DFT results

Within PET-MAD-S 1.6+D3(BJ) (machine-learned potential), SSe9Sn3Zr2 (P3m1) (+3% axial strain in the [11-20] direction) is found to have a volume of 26.0 A^3/atom. Within r2SCAN meta-GGA, TaCo3Al2 (P4/mmm) is found to have a bulk elastic modulus of 214 GPa. Within DD-RSH-CAM, cubic lead scandium tantalate is found to have a calculated band-gap energy of 4.65 eV. When In0.8Ga0.2As (alloy, zinc blende, F-43m) is measured, the band gap is 0.51 eV (film, 300 K, photoluminescence). As5GaIn4 (I-4) was studied in HSE06 hybrid DFT, where its calculated smallest direct gap equals 0.527 eV.